Calculated properties

LDA run on Al2FeLa3O9 (P4/mmm) finished: D(E) averaged from about 0.4 eV below to about 0.4 eV above E_F = 0.185 states/eV per atom, spin polarization ratio near the Fermi energy = -56.21 %
PBE+D3(BJ) run on Ta4S3Se5 (Pm), (001)-plane biaxial strain: +0.5% (remark: doubtful) finished: D(E) averaged from about 0.4 eV below to about 0.4 eV above E_F = 0.621 states/eV per atom
PBE+D3(BJ) run on ReMo2TiS8 (Pmm2), (010)-plane biaxial strain: +1% finished: D(E) averaged from about 0.4 eV below to about 0.4 eV above E_F = 0.439 states/eV per atom, E_strained − E_unstrained = 2.368 meV atom⁻¹, half-trace of the in-plane stress tensor (compression negative) = 2.289 GPa
WC run on Ti2MoWSi8 (C222) finished: D(E) averaged from about 0.4 eV below to about 0.4 eV above E_F = 0.361 states/eV per atom
LDA run on NbTaV2O8 (C2/m), (100)-plane biaxial strain: +3%, cell clamped out of plane finished: D(E) averaged from about 0.4 eV below to about 0.4 eV above E_F = 0.584 states/eV per atom, spin polarization ratio near the Fermi energy = 76.13 %, max. atomic spin moment m_s = 1.562 μB, half-trace of the in-plane stress tensor (compression negative) = 14.16 GPa
PBE run on MnO2 (Pa-3), FM finished: D(E) averaged from about 0.4 eV below to about 0.4 eV above E_F = 0.251 states/eV per atom, spin polarization ratio near the Fermi energy = 24.58 %, max. atomic spin moment m_s = 2.632 μB [experiment: MnO2 (rutile, P42/mnm): ordered moment = 2.34 μB (for Mn, neutron scattering)]
MS2 run on ZrHfN2 (P-6m2), P-6m2 ordering, 50% unlike pairs (remark: doubtful: the k-mesh, or the interpolation on it, may be too coarse) finished: D(E) averaged from about 0.4 eV below to about 0.4 eV above E_F = 0.246 states/eV per atom
PBE run on Nb2RbO6 (Fd-3m) finished: D(E) averaged from about 0.4 eV below to about 0.4 eV above E_F = 0.541 states/eV per atom
AM05 run on Ni11Fe4Mn (Cm) finished: D(E) averaged from about 0.4 eV below to about 0.4 eV above E_F = 1.051 states/eV per atom, spin polarization ratio near the Fermi energy = -46.69 %, max. atomic spin moment m_s = 3.078 μB
PBEsol run on CoGe2 (Cmce), at 8 GPa finished: D(E) averaged from about 0.4 eV below to about 0.4 eV above E_F = 0.372 states/eV per atom
r2SCAN run on MoNb5C3N3 (P3m1), (0001)-plane biaxial strain: +1.5% finished: D(E) averaged from about 0.4 eV below to about 0.4 eV above E_F = 0.444 states/eV per atom, E_strained − E_unstrained = 9.734 meV atom⁻¹, half-trace of the in-plane stress tensor (compression negative) = 9.527 GPa
PBE+D3(BJ) run on Mo3ReS8 (Imm2), +2% biaxial strain in the (001) plane (remark: doubtful) finished: D(E) averaged from about 0.4 eV below to about 0.4 eV above E_F = 0.258 states/eV per atom
PBE run on Al7Cu4CoIr4 (Cmm2), (100)-plane biaxial strain: -2.25% finished: D(E) averaged from about 0.4 eV below to about 0.4 eV above E_F = 0.416 states/eV per atom, spin polarization ratio near the Fermi energy = -37.90 %, max. atomic spin moment m_s = 1.565 μB
PBE run on Ni6GeSi5 (Pmm2) finished: D(E) averaged from about 0.4 eV below to about 0.4 eV above E_F = 0.282 states/eV per atom
LDA run on SnAg2Li (P4_2/mmc) finished: D(E) averaged from about 0.4 eV below to about 0.4 eV above E_F = 0.255 states/eV per atom
PBEsol run on Nb3Mo3CN5 (P4mm) finished: D(E) averaged from about 0.4 eV below to about 0.4 eV above E_F = 0.429 states/eV per atom